{"compound": "BO₄P", "space_group": "C222₁, no. 20", "experiment": "BO4P (P3121): volume = 9.48 Å³/atom (diffraction)", "method": "PBE0", "average volume per atom [Å3/atom]": 10.5}
{"compound": "Fe₂NiO₆Tc", "space_group": "Pc, no. 7", "method": "r2SCAN+U", "maximum on-site magnetic moment [Bohr magnetons]": 3.90, "magnetization [T]": 0.56, "magnetic energy difference ΔE = E_other − EFM (lowest-energy other order) [meV per magnetic atom]": -143}
{"compound": "ReOCl3", "space_group": "C2/m", "method": "r2SCAN meta-GGA", "average volume per atom [Å3/atom]": 23.1}
{"compound": "BaLa₂MnS₅", "space_group": "I4/mcm, no. 140", "method": "DFT (PBE)", "calculated density [g/cc]": 4.75, "energy above the convex hull of competing phases [meV per atom]": -8, "E_coh [eV/atom]": 5.15}
{"compound": "Cl₄MnTl", "space_group": "R3̄, no. 148", "method": "r2SCAN meta-GGA", "ΔEf [eV/atom]": -1.31}
{"compound": "F₁₂Fe₃Ni₂", "space_group": "P2, no. 3", "method": "r2SCAN+U", "maximum on-site magnetic moment [Bohr magnetons]": 4.01, "magnetization [T]": 0.59, "magnetic energy difference ΔE = E_other − EFM (lowest-energy other order) [meV per magnetic atom]": -50}
{"compound": "MgMoO₄", "space_group": "P3₁21, no. 152", "method": "G₀W₀@r2SCAN, before the exciton", "theoretical fundamental gap from G0W0 without electron–hole interaction [eV]": 7.89}
{"compound": "CsKO₆Ta₂", "space_group": "C2/m, no. 12", "method": "HSE06 hybrid DFT", "theoretical Eg^dir [eV]": 5.23}